DFT results

| crystal | space group | case | functional | remark | result | experiment |
|---|---|---|---|---|---|---|
| V₂Cl₃Br₃ | P-62m, hexagonal | point defect Mn(V), 1 in every 6 substituted | r2SCAN+D3(BJ) | - | a 6.306 Å; length of lattice vector c 6.032 Å; ⟨dNN⟩ (dopant site, 6-fold coordination) 2.514 Å; change in average atomic volume 0.807 % | - |
| VMo2CrN4 | P-6m2 | - | MGGAC | - | density of states within about 0.4 eV of the Fermi energy 0.491 states/eV per atom | - |
| Hg₂AlGa₃Se₄Te₄ | C2, monoclinic | - | r2SCANh | - | calculated band gap 1.60 eV | - |
| Mn₂Fe₅Co | R3m, rhombohedral | - | r2SCAN+rVV10 | - | density of states within about 0.4 eV of the Fermi energy 1.507 states/eV per atom | - |
| Al4Se3S2 | C2/m | - | DFT-HSE06 | - | density of states within about 0.4 eV of the Fermi energy 0.183 states/eV per atom | - |
| Y₂RuCo | - | (110)-oriented slab, approximately 7 Å thick | DFT-HSE06 | - | calculated band gap 0.00 eV | - |
| Hf2Zn3Ga | Fmmm | Mg substituting for Zn (site 2 of 2), 1 in 18 | DFT-PBEsol | - | density of states within about 0.4 eV of the Fermi energy 0.455 states/eV per atom | - |
| barium aluminum sulfide (BaAl₂S₄) | P4/nbm, tetragonal | (1 0 0) surface plane, 15.3 Å thick film | r2SCAN+SOC | doubtful: it includes the strain energy of another functional's geometry | surface formation energy 0.28 J m-2 | - |
| TiTaPt₂Cu₄ | Pmm2, orthorhombic | - | DFT-PBEsol | - | V/N 13.6 A^3/atom | - |
| Mg₂In₇ | P-31m, trigonal | (0001) surface plane, 14.4 Å thick film | DFT-r2SCAN | - | ⟨dNN⟩ 3.151 Å; film thickness measured between the outermost atomic centers 12.35 Å; shortest interatomic distance 3.105 Å | - |
| Co7Ni2 | P-31m | neutral Co vacancy (next to 6 Co and 6 Ni), 27-atom cell, Ni-rich | DFT-r2SCAN | - | ΔEf 1.95 eV | - |
| θ-CuGa₂ | - | - | PET-MAD-S 1.6 (machine-learned potential) | - | V/N 15.2 A^3/atom | volume = 15.59 Å³/atom (diffraction) |
| Yb₂Sn | P6₃/mmc, hexagonal | point defect Xeᵢ⁰, supercell of 36 atoms, under tin-rich conditions | r2SCAN-L | doubtful: it includes the strain energy of another functional's geometry | ΔEf 4.58 eV | - |
| CoCu₄Al₅ | C2/m, monoclinic | - | DFT-HSE06 | doubtful: it includes the strain energy of another functional's geometry | enthalpy of formation -0.21 eV per atom | - |
| Ga3AlN4 | P3m1 | C substituting for N (site 8 of 8), 4.17% C | DFT-PBEsol | doubtful: the moment doesn't fit the electron count, so bands are partly filled on this k-mesh | net spin magnetic moment per cell 0.798 μB; highest spin magnetic moment among all atomic sites 0.209 μB | - |
| Sr₄Ca₃Au₂ | C2/m, monoclinic | (0 1 0) surface plane, 8.3 Å thick film | DFT-PBEsol | - | vacuum work function 2.64 eV | - |